First-principles data

compound & space group & case & functional & remark & result & measured \\
\hline
trigonal Ga2AlPAs2 & P3m1 & - & PBE+D3 & doubtful: it includes the strain energy of another functional's geometry & formation energy per atom -0.42 eV per atom & - \\
WZ indium phosphide & - & - & LAK & - & computed lowest direct bandgap 1.394 eV & InP (P63mc): band gap = 1.42 eV (nanostructure, 300 K, photoluminescence) \\
hexagonal Zr3C2 & P63/mmc & on the lattice of Ti3C2 & PBEsol & - & density of states within about 0.2 eV of the Fermi energy 0.146 states/eV per atom & - \\
rhombohedral LiTlF4 & R-3m & - & PBE0@PBE & - & computed E_gap 5.09 eV & - \\
orthorhombic GeHf3O8 & Immm & - & PBEsol & - & directionally averaged hole effective mass (harmonic mean) 1.825 m0 & - \\
Fe6Co5Ni & Pmmm & - & PBE & - & computed E_gap 0.00 eV & - \\
Hf3ZrSe8 & Pmm2 & - & PBE & - & density 7.261 g/cm^3; mean nearest-neighbor separation 2.674 Å; unit cell dimension a 4.628 Å; cell length b 9.218 Å; unit-cell edge length c 6.746 Å; mean bond length between the Se site and its 2 nearest neighbours 2.678 Å & - \\
cubic manganese & Im-3m & - & PBEsol & - & density 8.722 g/cm^3; mean nearest-neighbor separation 2.386 Å; unit cell dimension a 2.755 Å; mean bond length between the Mn site and its 8 nearest neighbours 2.386 Å & Mn (alpha, I-43m): density = 7.44 g/cm³ (293 K) \\
monoclinic SnPtS4 & P2/m & on the lattice of TiPtS4 & r2SCAN+D3(BJ) & - & directionally averaged hole effective mass (harmonic mean) 0.725 m0 & - \\
hexagonal Ga2AlN3 & P63mc & +1.12% shear strain between [0001] and [11-20] & PBE+D4 & - & directionally averaged hole effective mass (harmonic mean) 0.567 m0 & - \\
18R-zinc sulfide & - & +1% biaxial strain in the (0001) plane & PBE & - & lattice strain Δd/d_0 of the (0001) planes -0.581 % & - \\
trigonal Ru4Pd & P-3m1 & - & PBE & - & density of states within about 0.2 eV of the Fermi energy 0.987 states/eV per atom & - \\